compound  space group  theory  result  expt.
MgCu2-type Pt₂Ce  -  r2SCAN  spin moment of cerium 1.01 μ_B  -
α-Fe₂O₃  -  optB86b-vdW  unit-cell edge length a 4.970 Å; cell length c 13.730 Å  a = 5.039, c = 13.76 Å (hematite)
rutile-type MnF₂  -  SCAN  rigidity modulus μ of the isotropic aggregate 30.7 GPa; Young's modulus (isotropic average) 83.8 GPa; ν_iso 0.364; elastic tensor component C11 118 GPa; elastic tensor component C12 95.2 GPa; elastic tensor component C13 83.0 GPa  shear modulus = 30.8 GPa (rutile, 298 K, Hill average from single-crystal elastic constants, ultrasonic pulse), Poisson's ratio = 0.343 (rutile, 298 K, Hill average from single-crystal elastic constants, resonance), C11 = 103 GPa (rutile, single crystal, ultrasonic light diffraction), C12 = 82 GPa (single crystal, 200 K, ultrasonic velocity), C13 = 70.9 GPa (295 K, average of earlier room-temperature measurements)
zinc-blende AlP  F4̄3m  LDA  maximum phonon frequency at Γ with the non-analytical term correction 494 cm^-1; long-wavelength LO phonon frequency ωLO 494 cm^-1  zone-centre LO phonon = 62.1 meV, or 501 cm⁻¹ (zincblende)